- CuAl2O4 (Fd-3m), -0.5% uniaxial strain along [111]: DFT-r2SCAN calculated bandgap 0.0 eV
- rocksalt GeTe: WC calculated bandgap 0.3 eV; vs experiment: GeTe (distorted rock salt, R3m): band gap 0.6 eV
- MoWCoNi2Si4 (C2), C2-ordered, unlike-pair fraction 100%: DFT-HSE06 calculated bandgap 0.0 eV
- InBi2Se4 (Pbam), lattice parameters set to InBi2S4 values: DFT-HSE06 calculated bandgap 0.0 eV
- C6H4BrNO2 (P1), P = 2 GPa: DD-r2SCANH calculated bandgap 5.4 eV
- Y2MoO6 (Ccce): optB88-vdW calculated bandgap 2.4 eV
- Ni2AuCuSn4 (P-3m1): DFT-HSE06 calculated bandgap 0.0 eV
- Li2ZnGeS4 (Ama2): TPSSh calculated bandgap 3.5 eV; vs experiment: Li2ZnGeS4 (β, monoclinic, Pc): band gap 3.49 eV
- Fe3Cu4 (R3), on the lattice of Fe3Ni4: DFT-HSE06 calculated bandgap 0.0 eV
- Mo2CoAl3 (R-3m): DFT-HSE06 calculated bandgap 0.0 eV
- C14H4S12 (P-1), (010) plane strained biaxially by -1.2%: HSE06+D3(BJ) calculated bandgap 1.9 eV
- Al3GaN4 (Pm-3m): LDA (VWN) calculated bandgap 1.7 eV; vs experiment: Al0.75Ga0.25N (alloy, wurtzite, P63mc): band gap 5.25 eV (film, 300 K, deep-UV photoluminescence)
- CsInAs (C2/m): r2SCANh calculated bandgap 1.1 eV
- Na2ScBiSe2S2 (P2/m), (001) plane strained biaxially by +1%: vdW-DF-cx calculated bandgap 1.6 eV
- In8Bi2AsP3 (Pm): HSEsol+SOC calculated bandgap 0.0 eV
- MoTaSeTe3 (P3m1): DFT-HSE06 calculated bandgap 0.0 eV
- Pb2AlTaO6 (P4/mmm), P4/mmm-ordered, unlike-pair fraction 67%: DD-r2SCANH calculated bandgap 3.4 eV
- Mg2WMoN4 (P-6m2): B3LYP calculated bandgap 1.5 eV
- LaCuV2O7Cl (P4/mmm), lattice parameters set to LaCuTa2O7Cl values: DFT-r2SCAN calculated bandgap 0.0 eV
- ScTaMo4 (C2/m): OFR2 calculated bandgap 0.0 eV
- monoclinic benzene (C6H6), P = 0.5 GPa: DFT (LDA) calculated bandgap 3.9 eV
- HgPbZn8Se6Te4 (C2): r2SCANh calculated bandgap 1.3 eV
- CsNO2 (P3_121): DFT-r2SCAN calculated bandgap 2.7 eV
- Pt3Se4Te2 (Cm), P = 3 GPa: rev-vdW-DF2 calculated bandgap 0.0 eV